GGA-PBEsol run on tetragonal Sc2GaN3 [I4/mmm], -1% biaxial strain in the (001) plane finished: atomic volume = 11 Å³ per atom
LDA run on trigonal WMoRhAl9 [P312] finished: density of states N(E) averaged over approximately EF ± 0.4 eV = 0.352 states/eV per atom
GGA-PBEsol run on orthorhombic La3Y3Zn3AlIn2 [Imm2] finished: lowest zone-center optical phonon frequency (negative if imaginary) = 35.05 cm⁻¹
r²SCAN run on triclinic Be2SiGeP3Sb [P1] finished: atomic volume = 19 Å³ per atom
MACE-MPA-0 (machine-learned potential) run on rhombohedral Cd5SSeTe3 [R3m] finished: bulk modulus B0 = 37 GPa
r²SCAN run on cubic MnCo2Al [Fm-3m], +0.8% biaxial strain in the (001) plane finished: magnetic moment = 1.0 μB per atom; vs observed: unstrained MnCo2Al (Fm-3m): saturation moment per atom 1.01 μB (bulk)
GGA-PBEsol run on Ba3V2O8 [R-3m] (remark: without LO-TO splitting) finished: highest Γ-point phonon frequency = 861 cm⁻¹
r²SCAN run on orthorhombic HfPt5 [Cmmm] finished: density of states N(E) averaged over approximately EF ± 0.2 eV = 0.685 states/eV per atom
HSE run on tetragonal GeSi2 [I4_1/amd], +1.6% biaxial strain in the (001) plane finished: calculated bandgap = 0.8 eV
r²SCAN run on β-YPS [C2/m], -2% biaxial strain in the (001) plane finished: E_strain = 7.165 meV per atom, ⟨σ∥⟩ (tension positive) = -4.452 GPa
rVV10 run on Mo2STe3 [P-3m1], -2% biaxial strain in the (0001) plane finished: E_strain = 10.09 meV per atom, ⟨σ∥⟩ (tension positive) = -3.415 GPa
r²SCAN run on rhombohedral ZnIn2TiO6 [R3], -4.5% uniaxial strain along [0001], other dimensions held finished: average nearest-neighbor distance = 1.966 Å, shortest center-to-vertex distance in the Zn coordination polyhedron = 1.980 Å, longest Zn bond length in the first coordination shell = 1.980 Å
r²SCAN50 run on monoclinic Ba2Ag5LaSe5S [Cm], -0.5% biaxial strain in the (010) plane finished: calculated bandgap = 4.4 eV
LDA run on tetragonal Ba4Co2Ag2CN [I4/mmm] (remark: doubtful: it includes the strain energy of another functional's geometry) finished: mixing energy relative to Ba2CoAgN and Ba2CoAgC in the P4/mmm structure = -11.97 meV per atom
HSE run on W3VGeSi7 [P4mm] finished: calculated bandgap = 0.0 eV
r²SCAN+rVV10 run on monoclinic LaCuGa [C2/m] finished: atomic volume = 21 Å³ per atom
HSE run on rhombohedral MgLa2SnO6 [R-3] finished: calculated lowest direct bandgap = 6.163 eV
rVV10+SOC run on rhombohedral Na2RuCl6 [R-3] finished: maximum spin magnetic moment on a single atom = 1.405 Bohr magnetons, largest magnitude of the atomic orbital moment μL = 0.217 Bohr magnetons
HSE run on cubic Ba2InPO6 [Fm-3m], +1.5% biaxial strain in the (001) plane finished: atomic volume = 12 Å³ per atom
GGA-PBEsol run on orthorhombic K2PtS2 [Immm], +3% biaxial strain in the (010) plane finished: lowest zone-center optical phonon frequency (negative if imaginary) = 82.45 cm⁻¹, ε∞ (isotropic average) = 5.679, orientationally averaged refractive index in the long-wavelength limit = 2.383
MEAM (force field) run on L12 TiCo3, +2.4% biaxial strain in the (110) plane finished: E_strain = 14.27 meV per atom, ⟨σ∥⟩ (tension positive) = 7.909 GPa
PET-OMat-S (machine-learned potential) run on tetragonal La2PSb [P4/mmm] finished: bulk modulus B0 = 61 GPa
GGA-PBEsol run on monoclinic Li2SnPbSe3 [Cm] finished: modulus of rigidity (Hill average) = 16.20 GPa, aggregate Young's modulus Y (VRH) = 39.93 GPa, frequency of the highest optical mode at Γ in the computed cell = 378.6 cm⁻¹, mixing energy relative to Li2Sn2Se3 and Li2Pb2Se3 in the C2/m structure = -1.066 meV per atom, Poisson's ratio νH in the Hill approximation = 0.232, longitudinal wave speed cL in a polycrystal = 2.848 km/s
HSE06+BSE run on delafossite ScCuO2 [R-3m] finished: binding energy of the lowest zero-momentum exciton = 0.317 eV, lowest dipole-allowed exciton energy = 3.342 eV, index of refraction n at a wavelength of 589 nm accounting for electron-hole attraction = 2.472; vs observed: exciton binding 0.38 eV (the top of a reported range from 0.3 eV)
r²SCAN+SOC run on orthorhombic La2MnCoSi6 [Amm2], -1.5% biaxial strain in the (001) plane finished: density of states N(E) averaged over approximately EF ± 0.2 eV = 0.407 states/eV per atom, E_strain = 5.283 meV per atom, ⟨σ∥⟩ (tension positive) = -3.341 GPa
HSE run on tetragonal Mg4LaAl3 [P4/mmm] finished: E_form = -0.2 eV atom⁻¹
GGA-PBEsol run on Mg6S5Se [C2/m] finished: ε(0) = 16
r²SCAN run on MgSc3Ru2 [P4/mmm] finished: density of states N(E) averaged over approximately EF ± 0.2 eV = 0.576 states/eV per atom, free-carrier plasma energy averaged over all directions = 4.726 eV, intraband plasma frequency ωp (E ∥ ab) = 4.589 eV, c-axis unscreened plasma energy = 4.990 eV, ρ0λ averaged over transport directions = 12.43 10⁻¹⁶ Ω m², in-plane ρ0 × λ (⊥ c) = 12.83 10⁻¹⁶ Ω m²
GGA-PBEsol run on Cu2In [Cmcm] finished: calculated bandgap = 0.0 eV
MACE-MPA-0 (machine-learned potential) run on tetragonal BeHg2Zn2Se5 [I-4m2] finished: bulk modulus B0 = 55 GPa
HSE run on cubic TiNbMoCo [F-43m] finished: bulk modulus B0 = 179 GPa
r²SCAN+D3(BJ)-ATM run on Mg3Sn2Se5 [R-3m] finished: direction-averaged hole mass mh (harmonic mean) = 0.316 m_e